Simulation summary

silver dicyanamide (AgC2N3) (Pnma), +2% biaxial strain parallel to (001), zero out-of-plane strain / B1WC / calculated minimum direct band gap 5.094 eV
Cd3STe2 (Cmc21) / HISS / calculated minimum direct band gap 2.068 eV
TlSbF6 (C2/m), -1% biaxial strain in the (001) plane / DFT-LDA / calculated minimum direct band gap 4.244 eV
CuBiW2O8 (P1) / vdW-DF-C09 / calculated minimum direct band gap 1.074 eV; vs measured: smallest direct gap = 1.91 eV (powder, UV-visible absorption)
ordered Sc0.6Al0.4N (R-3m) / HSE / calculated minimum direct band gap 2.719 eV
orthorhombic LaYO3 (Pnma), at 6 GPa / DFT-LDA / calculated minimum direct band gap 4.700 eV
ferroelectric LiTaO3 (R3c), at 5 GPa / r2SCANh / calculated minimum direct band gap 5.318 eV; vs measured: LiTaO3 (R3c) at ambient pressure: smallest direct gap = 4.9 eV (298 K)
TiSnPtS6 (R3), +2.4% biaxial strain parallel to (0001) / HSEsol+SOC / calculated minimum direct band gap 1.460 eV
ordered Hf0.25Zr0.75O2 (I-42m) / TASK / calculated minimum direct band gap 5.426 eV
InGa5P6 (R3) / v2-sregTM / calculated minimum direct band gap 1.473 eV
BaAgSeF (P4/nmm) / DD-RSH-CAM / calculated minimum direct band gap 2.820 eV
ordered Sr0.5Ca0.5Sc2O4 (F-43m), +0.75% biaxial strain parallel to (110) / GGA-PBEsol / calculated minimum direct band gap 3.933 eV
Ruddlesden–Popper Ba3Hf2S7 (I4/mmm) / vdW-DF-cx / calculated minimum direct band gap 1.006 eV
BeZn4Se3Te2 (Imm2), ε_[010] = -1%, uniaxial / RS-DDH / calculated minimum direct band gap 2.302 eV
ordered CuIn0.5Ga0.5Se2 (I-4) / HSE / calculated minimum direct band gap 2.406 eV
CdGe2I6 (C2/m) / HSE / calculated minimum direct band gap 2.983 eV
cubic zinc(II) sulfide / GW (G₀W₀@r2SCAN) / calculated minimum direct band gap 3.598 eV; vs measured: band gap = 3.67 eV (zinc-blende, 298 K, direct, optical absorption)
CsCl2 (C2/m) / HISS / calculated minimum direct band gap 5.048 eV
PbLaAgSeTe2 (Cmcm) / HSE / calculated minimum direct band gap 1.810 eV
Cd2InPN4 (Pmn2_1) / HSE / calculated minimum direct band gap 1.473 eV
SrN6 (Fddd) / HSE / calculated minimum direct band gap 5.003 eV
MgAl2O4 spinel (Fd-3m), +0.8% uniaxial strain along [110] / mTASK / calculated minimum direct band gap 8.272 eV
ordered In0.6Ga0.4P0.8As0.2 (Imm2), -1.5% biaxial strain parallel to (001), zero out-of-plane strain / DD-r2SCANH / calculated minimum direct band gap 1.614 eV
HgSc2SeTe3 (P1), on the lattice of HgAl2SeTe3 / HSE / calculated minimum direct band gap 2.186 eV
cesium lead tribromide (CsPbBr3) (I4/mcm), +0.8% biaxial strain parallel to (110) / HSE / calculated minimum direct band gap 2.515 eV
ordered AlP0.4Sb0.6 (I-4m2) / HSEsol / calculated minimum direct band gap 1.257 eV / harmonic mean of the directional hole effective masses 0.248 mₑ
TiGeP2O (Cc) / HSE / calculated minimum direct band gap 1.575 eV
Ba2InO3Cl (P4/nmm) / r²SCAN / calculated minimum direct band gap 3.200 eV
MgSnCl6 (R-3) / HISS / calculated minimum direct band gap 4.280 eV
Be2Mg2OTe3 (P-4m2) / DFT-LDA / calculated minimum direct band gap 1.100 eV
CuPbAsO4 (P-1), +1.5% biaxial strain in the (001) plane, other dimensions held / GGA-PBEsol / calculated minimum direct band gap 1.992 eV
HfTiN2S (I4mm), +0.5% biaxial strain parallel to (001) / LC-ωPBE+SOC / calculated minimum direct band gap 6.472 eV / strain energy per atom 0.683 meV per atom / average of the two in-plane principal stresses (tension taken as positive) 1.210 GPa